Within HSEsol, a (100)-oriented film of ZnO (approx. thickness 11 Å, Cu instead of the outermost Zn) (remark: doubtful: this k-mesh is coarse for a metal) is found to have a vacuum work function of 6.30 eV. a monoclinic ordered Ge0.5Si0.5O2(001) slab (P21, monoclinic) (thickness t = 7.1 Å) was studied in PBE0@PBE, where its calculated bandgap equals 5.38 eV. Experimentally, bulk MgO (Fm-3m) has a band gap of 7.8 eV (direct). Within PBE+D4, a MgO(001) slab (thickness t = 8.5 Å) is found to have a calculated bandgap of 3.63 eV. Within PBE, the (11-20) surface of BaCd2CTe (P3m1) (8.8 Å film) is found to have a valence band maximum below the vacuum level of 3.86 eV. Within PBE, a trigonal Cd2PI(11-20) slab (P3m1, trigonal) (thickness t = 8.7 Å) is found to have a calculated minimum direct energy gap of 1.369 eV. In the lab, Ga3AlN4 (alloy, P63mc) shows a band gap of 3.95 eV (film, 106 nm, 300 K, spectroscopic ellipsometry). Within PBE+D3, Ga3AlN4 (Pm) is found to have a calculated max. energy gap near E_F of 2.443 eV and a calculated ε(lowest unoccupied) − ε(highest occupied) of 2.443 eV. CuAu-I-type GaSb0.5As0.5 was studied in PBE+D3, where its bulk elastic modulus equals 54 GPa. Within PBE, a cubic MoNiSi(110) slab (F-43m, cubic) (thickness t = 4.0 Å) is found to have an avg. NN distance r_NN of 2.350 Å, a z_max − z_min of the slab's atomic positions of 2.140 Å and a shortest interatomic distance d_min of 2.324 Å. orthorhombic ordered ZnSe0.5Te0.5 (Pmn21, orthorhombic) was studied in LDA (remark: doubtful: it includes the strain energy of another functional's geometry), where its ΔH_f equals -0.50 eV/atom. a trigonal Ga2AlAs2Sb(11-20) slab (P3m1, trigonal) (thickness t = 6.2 Å) was studied in HSE06, where its calculated bandgap equals 0.81 eV. Within PBEsol, Sb substituting for Si in TiSi (Cmmm) (1 in 16) is found to have a DOS near E_F (about ±0.4 eV) of 0.625 states/eV per atom. A two-dimensional crystal of trigonal PtPI (P3m1, trigonal) (2-layer stack) was studied in PBE+D3(BJ) (remark: doubtful), where its vacuum work function equals 4.06 eV. Within WC, an orthorhombic PtNiGeSi(100) slab (Pmn21, orthorhombic) (thickness t = 7.1 Å) is found to have a vacuum work function of 4.64 eV. a tetragonal BaAg2As2(100) slab (I4/mmm, tetragonal) (thickness t = 6.7 Å) was studied in PBE, where its vacuum work function equals 3.21 eV. a rhombohedral ZnHgSeTe(11-20) slab (R3m, rhombohedral) (thickness t = 6.4 Å) was studied in PBEsol, where its specific surface energy equals 0.19 J/m^2. Within PBEsol, Se-site Cl in a sheet of MoSSe (with 14.3% chlorine) (remark: doubtful) is found to have a vacuum work function of 3.97 eV.